Compound & Symmetry & System & Method & Remark & Result & observed \\
\hline
CoGe & Pnma & - & MS1 & - & average volume per atom 12.6 Å3/atom & - \\
YAgOS & R-3m & - & MACE-MPA-0 (machine-learned potential) & - & elastic stiffness c44 49.49 GPa; Poisson's ratio (Hill) 0.307; speed of sound (longitudinal, polycrystalline) 4.733 km/s; transverse elastic wave velocity in the polycrystal 2.497 km/s; Debye temperature (elastic) 318.2 K & - \\
Hf$_2$ZrSnSe$_6$S$_2$ & C2 & - & r2SCAN+rVV10 & - & electronic DOS in a window of about ±0.4 eV centered on the Fermi energy 0.162 states/eV per atom; ω$_{max}$(Γ) of the simulation cell 297.7 cm⁻¹; alloy formation enthalpy from the C2/m parent compounds Hf$_2$ZrSnSe$_8$ and Hf$_2$ZrSnS$_8$ 3.777 meV/atom & - \\
Rb$_2$MoO$_2$S$_2$ & C2/c & - & HSE12s & - & average volume per atom 26.6 Å3/atom & - \\
TiO2 & C2/m & - & vdW-DF-C09 & - & computed bandgap energy 2.36 eV & TiO2 (phase not stated): band gap 3.12 eV (300 K) \\
Zn$_7$S$_3$Te$_4$ & Imm2 & +4.5% [001]/[100] shear strain & Stillinger-Weber (force field) & - & lowest optical-branch frequency at the BZ center (negative for an imaginary mode) 43.97 cm⁻¹ & - \\
wurtzite ZnO & P63mc & -2% biaxial strain in the (10-10) plane & DFT-PBEsol & without LO-TO splitting & highest optical phonon frequency at Γ 537 cm⁻¹ & ZnO (P63mc): highest zone-centre phonon 552 cm⁻¹ (the silent B1 mode, at 10 K, by inelastic neutron scattering, on a single crystal) \\
Pt$_3$STe$_5$ & R3 & - & PET-OMat-S (machine-learned potential) & doubtful: it includes the strain energy of another functional's geometry & ΔH$_f$ -0.37 eV per atom & - \\
CsZnBiF$_6$ & P312 & - & DFT (r2SCAN) & - & lowest optical-branch frequency at the BZ center (negative for an imaginary mode) -57.48 cm⁻¹; mean high-frequency relative permittivity 2.208; n$_{avg}$ (long-wavelength limit, mean over directions) 1.486; birefringence (n$_e$ − n$_o$) -0.081 & - \\
LiBaBi & P4/nmm & - & DFT-PBEsol & - & elastic stiffness c44 15.64 GPa; Poisson's ratio (Hill) 0.237; speed of sound (longitudinal, polycrystalline) 2.990 km/s; transverse elastic wave velocity in the polycrystal 1.756 km/s; Debye temperature (elastic) 183.6 K & - \\
TeSe$_3$O$_8$ & Ama2 & uniaxially strained by -1% along [010] & rVV10 & - & average volume per atom 15.4 Å3/atom & - \\
BaPtBiO$_6$ & P312 & uniaxial strain ∥ [11-20]: +1%, transverse dimensions constant & hybrid DFT (HSE06) & doubtful: the cells may differ in a second way, such as a distortion that only some of them made, so their differences needn't come from the stated change & electronic DOS in a window of about ±0.2 eV centered on the Fermi energy 0.500 states/eV per atom; strain energy -2.746 meV/atom; applied uniaxial stress (σ > 0 for tension) 1.885 GPa & - \\
Mn$_2$RhB$_2$ & Cmmm & +3% [010]/[001] shear strain & DFT (r2SCAN) & - & magnetization M 1.33 μB/atom & - \\
Ti2HgCl4 & C2/m & at 1 GPa & r2SCAN+D3(BJ) & - & cell parameter a 17.50 Å; b 3.192 Å; unit cell dimension c 5.791 Å; calculated density 4.501 g/cm3; average nearest-neighbor distance ⟨d$_{NN}$⟩ 2.549 Å; minimum distance from Ti to its nearest neighbors 2.429 Å & - \\
KHBr$_2$ & R-3m & uniaxially strained by -1.2% along [1-100] & hybrid DFT (HSE06) & - & lowest optical-branch frequency at the BZ center (negative for an imaginary mode) 51.39 cm⁻¹ & - \\
BeCd$_4$Se$_5$ & I-4 & at 2 gigapascals & DFT-PBEsol & doubtful & low-frequency dielectric constant 10.5 & - \\
ScYS3 & R3c & - & r2SCAN+D3(BJ)-ATM & doubtful: it includes the strain energy of another functional's geometry & ΔH$_f$ -2.37 eV per atom & - \\
Zn3S2Se & R3m & - & PET-OMat-S (machine-learned potential) & - & Tr(κ$_L$)/3 at 300 K 11.68 W m⁻¹ K⁻¹; lattice thermal conductivity perpendicular to the c axis at 300 K 12.78 W m⁻¹ K⁻¹; phonon thermal conductivity along the c-axis at 300 K 9.494 W m⁻¹ K⁻¹; Tr(κ$_L$)/3 at 300 K with zero isotopic mass variance 12.11 W m⁻¹ K⁻¹ & - \\
Ta$_2$NiIrPt$_2$Zn$_2$ & C222 & - & hybrid DFT (HSE06) & - & electronic DOS in a window of about ±0.4 eV centered on the Fermi energy 0.385 states/eV per atom; Voigt–Reuss–Hill shear modulus 72.64 GPa; E$_{Hill}$ 197.5 GPa; ω$_{max}$(Γ) of the simulation cell 224.6 cm⁻¹; alloy formation enthalpy from the I-4m2 parent compounds TaIrPtZn and TaNiPtZn 12.78 meV/atom; Poisson's ratio (Hill) 0.360 & - \\
Zn$_2$HgAsI$_3$ & Pm & - & DFT (LDA) & without LO-TO splitting & highest optical phonon frequency at Γ 272 cm⁻¹ & - \\
CdZn3SeTe3 & Amm2 & +1% biaxial strain in the (010) plane & DFT (r2SCAN) & - & cell parameter a 4.374 Å; b 8.566 Å; unit cell dimension c 12.37 Å; calculated density 5.519 g/cm3; average nearest-neighbor distance ⟨d$_{NN}$⟩ 2.587 Å; minimum distance from Cd to its nearest neighbors 2.677 Å & - \\
Au2N2C2SO & Pm & +3% biaxial strain in the (001) plane & HSE06+D3 & - & computed bandgap energy 3.06 eV & - \\
Y$_2$Ni$_2$Cu & Immm & - & DFT (r2SCAN) & - & electronic DOS in a window of about ±0.2 eV centered on the Fermi energy 0.559 states/eV per atom; Voigt–Reuss–Hill shear modulus 26.39 GPa; E$_{Hill}$ 72.69 GPa; Poisson's ratio (Hill) 0.377; speed of sound (longitudinal, polycrystalline) 4.465 km/s; transverse elastic wave velocity in the polycrystal 1.983 km/s & - \\
MnRhPtAl & F-43m & - & hybrid DFT (HSE06) & - & average volume per atom 14.2 Å3/atom & - \\
ZrTa & P4/nmm & - & HSE03 & - & B$_0$ 123 GPa & - \\
Sn$_2$GeSi$_7$ & R3m & - & SCAN+rVV10 & doubtful: the gap is so narrow that the bands may be inverted & effective mass of electrons 0.29 m0 & - \\
LaAuF6 & Fm-3m & - & DFT-PBEsol & doubtful & calculated density 4.389 g/cm3 & - \\
Cd$_2$Be$_2$SeTe$_3$ & P3m1 & - & DFT (r2SCAN) & - & hole effective mass (harmonic mean over directions) 0.340 m0 & - \\
Cs$_3$PS$_4$ & I-43m & - & SOGGA11-X & - & computed bandgap energy 5.28 eV & - \\
In$_2$GaAl$_2$As$_5$ & I-4m2 & - & hybrid DFT (HSE06) & - & computed bandgap energy 1.33 eV & - \\
lithium niobate-type MgTiO$_3$ & - & - & N12 & - & hole effective mass (harmonic mean over directions) 2.069 m0; Voigt–Reuss–Hill shear modulus 83.06 GPa; E$_{Hill}$ 214.4 GPa; elastic stiffness c11 324.2 GPa; elastic stiffness c12 128.5 GPa & - \\
Zn$_2$GeO$_4$ & Cmc2$_1$ & - & DFT-PBEsol & - & low-frequency dielectric constant 28.5 & Zn2GeO4 (R-3): static permittivity 7.02 (polycrystal, infrared dispersion analysis) \\